Ir2CuNiAl4 in C222, no. 21 by DFT (r2SCAN) -> electronic density of states near the Fermi level (within about 0.2 eV) 0.337 states/eV per atom
RbCdYBr6 in P312, no. 149 by DFT (r2SCAN) -> V/N 38.1 Å^3/atom
BaScSn in P4/nmm, no. 129 by hybrid DFT (HSE06) (remark: without LO-TO splitting) -> highest-frequency Γ mode without LO–TO splitting 209 cm-1
Cu2GaBS4 in I-4, no. 82 by hybrid DFT (HSE06) -> calculated bandgap 3.10 eV
Rb3KH4 in Pm-3m, no. 221 by DFT (PBEsol) -> K0 13 GPa
MoPt6Zn in P4/mmm, no. 123 by DFT (r2SCAN) (remark: without LO-TO splitting) -> highest-frequency Γ mode without LO–TO splitting 208 cm-1
SrCO3 in R3m, +1% uniaxial strain along [1-100] by PBEsol+D3(BJ) -> lowest zone-centre optic mode frequency (negative when imaginary) 182.6 cm-1
MoSi2-type Au2Al in I4/mmm, +0.8% uniaxial strain along [110] by hybrid DFT (HSE06) (remark: doubtful: the k-mesh, or the interpolation on it, may be too coarse; without LO-TO splitting) -> highest-frequency Γ mode without LO–TO splitting 202 cm-1
Ta2Nb2AsP3 in Cm, no. 8 by HSE03 -> calculated bandgap 0.00 eV
LuMg5Pd3Zn3 in Imm2, no. 44 by DFT (PBEsol) -> density ρ 6.637 g/cm3, mean distance to the closest neighbouring atom 2.753 Å, cell length a 4.595 Å, lattice constant b 13.70 Å, c 6.452 Å, mean distance d_avg of the 8 nearest atoms from the Lu site 2.859 Å
NaIrS2 in P63/mmc, no. 194 by DFT (r2SCAN) -> CBM effective mass 0.38 m_0
CsPbBiCl6 in P312, no. 149 by DFT (PBEsol) -> CBM effective mass 0.79 m_0
Ca4PbTeSe4 in I4/m, no. 87 by r2SCAN+rVV10 -> calculated min. direct gap 2.087 eV
CaCdBi in I4/mmm, no. 139 by PET-OMAD-S (machine-learned potential) -> lowest zone-centre optic mode frequency (negative when imaginary) 34.18 cm-1
TiPtNiZn in I-4m2 by LAK -> calculated bandgap 0.00 eV
La6Te4SO in C2/m, no. 12 by r2SCAN+rVV10 -> electronic density of states near the Fermi level (within about 0.4 eV) 0.560 states/eV per atom, ΔH_mix relative to La3Te2S (P-3m1) and La3Te2O (P-3m1) 13.63 meV/atom
NiSi in Pmmn, no. 59 by PET-OMAD-S (machine-learned potential) (remark: without LO-TO splitting) -> highest-frequency Γ mode without LO–TO splitting 419 cm-1; vs experiment: NiSi (Pnma): highest zone-centre phonon 398 cm⁻¹ (film, Raman scattering at room temperature)
Cd3Pd3Zn2 in Immm, no. 71 by PET-MAD-S 1.6 (machine-learned potential) -> Debye temperature derived from elastic moduli 241.2 K
PtS in P42/m, +1.5% biaxial strain in the (001) plane by hybrid DFT (HSE06) -> lowest zone-centre optic mode frequency (negative when imaginary) 84.41 cm-1
RhCu5 in Cmmm, +1.8% shear strain between [100] and [001] by DFT (PBEsol) -> lowest zone-centre optic mode frequency (negative when imaginary) 146.2 cm-1
Ti4Ru3Ag in Pmmm, no. 47 by DFT (PBEsol) -> bulk resistivity at room temperature 24.6 uOhm cm
HfAu2Al in Fm-3m by DFT (r2SCAN) -> V/N 17.8 Å^3/atom
Rb2PtSe2 in Immm, no. 71, +1.2% isotropic strain within the (100) plane by hybrid DFT (HSE06) (remark: without LO-TO splitting) -> highest-frequency Γ mode without LO–TO splitting 219 cm-1
In4BP5 in I-4m2, on the lattice of Ga4BP5 by DFT (PBEsol) -> electronic density of states near the Fermi level (within about 0.2 eV) 0.081 states/eV per atom
NbCu3 in I4/mmm, no. 139 by DFT (r2SCAN) -> V/N 13.1 Å^3/atom
PdAgO2 in R-3m, no. 166 by DFT (PBEsol) -> electronic density of states near the Fermi level (within about 0.2 eV) 0.675 states/eV per atom, ⟨vF⟩ 2.734 10⁵ m/s, orientationally averaged unscreened plasma frequency 3.927 eV, free-carrier plasma energy in the ab plane 4.214 eV, Drude plasma frequency for light polarized along c 3.280 eV, product of resistivity and electron mean free path, averaged over directions 11.66 10⁻¹⁶ Ω m²
SrPt4Ag in F-43m by PET-MAD-S 1.6 (machine-learned potential) -> V/N 18.5 Å^3/atom
Sc2InN in R-3m, no. 166 by hybrid DFT (HSE06) -> lowest zone-centre optic mode frequency (negative when imaginary) 101.4 cm-1
Ga4Pb in I4/m by PET-OMat-S (machine-learned potential) -> C44 0.41 GPa, Poisson's ratio νH in the Hill approximation 0.445
Sb5AlN3P3 in P3m1, no. 156, lattice fixed to that of In5AlN3P3 by hybrid DFT (HSE06) -> electronic density of states near the Fermi level (within about 0.4 eV) 0.284 states/eV per atom
Ba4BiTaO8 in Cmmm by GW (G0W0@r2SCAN) -> calculated min. direct gap 3.313 eV
Hf3SSe3Te2 in P3m1, no. 156 by rVV10 -> electronic density of states near the Fermi level (within about 0.2 eV) 0.230 states/eV per atom, GH 20.47 GPa, Young's modulus (Voigt–Reuss–Hill average) 50.84 GPa, C11 93.60 GPa, C12 19.06 GPa, C13 13.18 GPa